| Formula | Symmetry | Theory | Atomic volume [Å3/atom] | measured |
|---|---|---|---|---|
| SiSe2 | Ibam, orthorhombic | PET-MAD-S 1.6+D3(BJ) (machine-learned potential) | 28.1 | volume 28.28 Å³/atom (diffraction) |
| CuCrS2 | P-3m1, trigonal | PET-OMat-S (machine-learned potential) | 15.2 | CuCrS2 (R3m): volume 16.35 Å³/atom (300 K, diffraction) |